Simulation summary

## Rb2MgSiTe4 (space group I-42m)
BLYP results
average volume per atom: 40.1 A^3/atom

## Cr4Zn (space group I4/m)
GGA-PBEsol results
average volume per atom: 11.6 A^3/atom

## Rh2Sn3Pb (space group Fmm2, #42), at 3 GPa
GGA-PBEsol results
average volume per atom: 19.5 A^3/atom

## C40 tungsten silicide, +1% biaxial strain in the (10-10) plane
PET-MAD-S 1.6+D3(BJ) (machine-learned potential) results
average volume per atom: 13.3 A^3/atom
lab value: unstrained WSi2 (I4/mmm): volume 13.48 Å³/atom (diffraction)